DFT results

Calculations on Y2FeN3 (No. 71) with DFT-r2SCAN yield a mass density of 6.04 g/cm3, an energy relative to competing phases of -37 meV/atom and an atomization energy per atom of 5.94 eV per atom.

Calculations on ZrCl (No. 164) with vdW-DF3-opt2 yield a mass density of 4.83 g/cm3, an energy relative to competing phases of 49 meV/atom and an electronic density of states at the Fermi level N(EF) of 0.70 per eV per atom.

With DFT-PBEsol, we obtain for FrUTaO6 (No. 11) a mass density of 7.82 g/cm3.

With DFT-r2SCAN, we obtain for ScTiGe (No. 139) a mass density of 4.90 g/cm3, an energy relative to competing phases of 16 meV/atom, an atomization energy per atom of 4.98 eV per atom and an electronic density of states at the Fermi level N(EF) of 0.52 per eV per atom.

Calculations on PbP (No. 107) with DFT-r2SCAN yield a mass density of 7.90 g/cm3, an energy relative to competing phases of 167 meV/atom, an atomization energy per atom of 2.98 eV per atom and an electronic density of states at the Fermi level N(EF) of 0.29 per eV per atom.

Calculations on ReOs3 (No. 194) with DFT-r2SCAN yield a mass density of 22.20 g/cm3, an energy relative to competing phases of -26 meV/atom, an atomization energy per atom of 8.07 eV per atom and an electronic density of states at the Fermi level N(EF) of 0.55 per eV per atom.

With r²SCAN+rVV10, we obtain for Sc2O3 (R-3c) a mass density of 3.95 g/cm3, an energy relative to competing phases of 35 meV/atom and an atomization energy per atom of 7.27 eV per atom. Measurements on Sc2O3 (Ia-3) find a cohesive energy of 7.03 eV per atom (with the zero-point motion left in, extrapolated to 0 K, from enthalpies of formation and atomisation). Measurements on Sc2O3 (cubic, Ia-3) find a density of 3.864 g/cm³ (298 K).

With optB86b-vdW, we obtain for ScOI (No. 129) a mass density of 5.00 g/cm3 and an energy relative to competing phases of 32 meV/atom.